Computed values

We ran PBE0 on Pb₂Ti₄O₉F₂ [C2/m, #12] (-1% (010) biaxial strain) and found that its calculated smallest valence-to-conduction band gap at the same k-point is 4.775 eV.

When PbGe₃Si₁₄C₂ [Pm, #6] (+2% biaxial strain in (100), no Poisson relaxation) is calculated with HSE06 hybrid DFT, the calculated smallest valence-to-conduction band gap at the same k-point is 0.162 eV.

When α-silver gallium oxide [R3̄m, #166] (under uniaxial strain of +0.8% in the [0001] direction) is calculated with r2SCAN meta-GGA, the calculated smallest valence-to-conduction band gap at the same k-point is 2.188 eV. Measurements on unstrained AgGaO2 (Pna21) find a band gap of 2.19 eV (powder).

When GeS [Imma] (at 6 GPa) is calculated with HSE06+D3(BJ), the calculated smallest valence-to-conduction band gap at the same k-point is 1.013 eV. Experimentally, GeS (Pnma) at ambient pressure has a smallest direct gap of 1.7 eV (single crystal, 20 K, photoreflectance).

When silicon dioxide (SiO₂) [Cc, #9] is calculated with r²SCAN0, the calculated smallest valence-to-conduction band gap at the same k-point is 8.496 eV. In experiments on SiO2 (P42/mnm), the optical gap is 8.75 eV (single crystal, 290 K, optical absorption threshold).

We ran PBEsol+D3(BJ)+SOC on arsenic pentachloride (AsCl₅) [C2/m, #12] (pressurized to 0.5 GPa) and found that its calculated smallest valence-to-conduction band gap at the same k-point is 1.142 eV.

We ran vdW-DF-C09 on NaBaHgBi [F4̄3m, #216] (+1.5% (111) biaxial strain) and found that its calculated smallest valence-to-conduction band gap at the same k-point is 0.616 eV.

When HfZrTiSe₆ [P312, #149] is calculated with HSE06+D3, the calculated smallest valence-to-conduction band gap at the same k-point is 1.384 eV.

We ran AM05 on hexagonal strontium nickelate (+2.4% biaxial strain in (112̄0), no Poisson relaxation) and found that its calculated smallest valence-to-conduction band gap at the same k-point is 1.139 eV.

When ordered Ge₀.₅Si₀.₅O₂ [P4̄2₁m, #113] (-1.6% (100) biaxial strain) is calculated with HSE06@PBE, the calculated smallest valence-to-conduction band gap at the same k-point is 5.316 eV.

We ran CAM-B3LYP on C₁₀H₂₄P₂O₄ [C2/m, #12] and found that its calculated smallest valence-to-conduction band gap at the same k-point is 8.406 eV.

We ran HSE06 hybrid DFT on TlSeO₂F [P2₁/m, #11] and found that its calculated smallest valence-to-conduction band gap at the same k-point is 3.965 eV.